- 2H-CuInO2 (P63/mmc), -3.6% biaxial strain in the (0001) plane: GGA-PBEsol (remark: without LO-TO splitting) highest phonon wavenumber at q = 0 (without LO–TO splitting) 722 cm-1 [expt.: unstrained CuInO2 (3-layer polytype, R-3m): highest zone-centre phonon = 678 cm⁻¹ (powder, Raman)]
- PdS₂ (palladium disulfide) (Pa-3), fixed PdSe₂ cell: GGA-PBE (remark: without LO-TO splitting) highest phonon wavenumber at q = 0 (without LO–TO splitting) 436 cm-1 [expt.: PdS2 (Pbca): highest zone-centre phonon = 482 cm⁻¹ (film, 10 nm, polarized Raman)]
- TiSiC2 (P63mc): GGA-PBEsol (remark: without LO-TO splitting) highest phonon wavenumber at q = 0 (without LO–TO splitting) 797 cm-1
- AgLaO2 (P63/mmc): GGA-PBEsol (remark: without LO-TO splitting) highest phonon wavenumber at q = 0 (without LO–TO splitting) 628 cm-1
- WZrSe4 (P-6m2): optB88-vdW (remark: without LO-TO splitting) highest phonon wavenumber at q = 0 (without LO–TO splitting) 280 cm-1
- NaAlSSe (R3m): DFT-LDA (remark: without LO-TO splitting) highest phonon wavenumber at q = 0 (without LO–TO splitting) 592 cm-1
- NaCuSe (P4/nmm), ε_biax = +2.4% in the (110) plane: PBE+D3(BJ)+U (remark: without LO-TO splitting) highest phonon wavenumber at q = 0 (without LO–TO splitting) 208 cm-1
- HfSn₂SiO₈ (Cmmm): MACE-MPA-0 (machine-learned potential) (remark: without LO-TO splitting) highest phonon wavenumber at q = 0 (without LO–TO splitting) 786 cm-1
- pyrite-type ruthenium disulfide: GGA-PBEsol (remark: without LO-TO splitting) highest phonon wavenumber at q = 0 (without LO–TO splitting) 438 cm-1
- δ-AuSn, under uniaxial strain of +2% in the [11-20] direction: GGA-PBEsol (remark: without LO-TO splitting) highest phonon wavenumber at q = 0 (without LO–TO splitting) 162 cm-1
- ordered SrHf₀.₅Ti₀.₅O₃ (Amm2): MACE-MPA-0 (machine-learned potential) (remark: without LO-TO splitting) highest phonon wavenumber at q = 0 (without LO–TO splitting) 778 cm-1
- Mg2SiGeO6 (R3), +1% biaxial strain in the (0001) plane: DFT-LDA (remark: without LO-TO splitting) highest phonon wavenumber at q = 0 (without LO–TO splitting) 735 cm-1